DFT results

[DFT (PBEsol)] TaHfSi2 in P4/mmm, No. 123 (remark: without LO-TO splitting): top optical phonon = 327 cm-1
[LC-ωPBE] CdI2-type HfS2: calculated band gap = 6.5 eV; vs experimental value: band gap 2.02 eV (300 K, transmittance and thermoreflectance)
[DFT (r2SCAN)] AgMgF4 in I4/mcm, No. 140: density of states within about 0.4 eV of the Fermi level = 0.411 states/eV per atom
[DFT (PBEsol)] CdWN2 in P63mc: elastic constant C33 = 373.5 GPa, elastic constant C44 = 42.74 GPa, Poisson's ratio (Hill average) = 0.301, longitudinal speed of sound in a polycrystal = 5.342 km/s, transverse speed of sound in a polycrystal = 2.849 km/s, elastic Debye temperature = 415.6 K
[hybrid DFT (HSE06)] ZnNiBa in P6_3/mmc, No. 194: calculated band gap = 0.0 eV
[DFT (r2SCAN)] PbSn3Si2 in Imm2, No. 44, (100) plane strained biaxially by +3.6%, remaining dimensions unchanged: calculated band gap = 0.0 eV
[RPA@r2SCAN] VSiC2 in R3m: energy of formation = 0.1 eV/atom
[hybrid DFT (HSE06)] SnFeMnV in F-43m, No. 216 (remark: doubtful): calculated smallest direct gap = 1.537 eV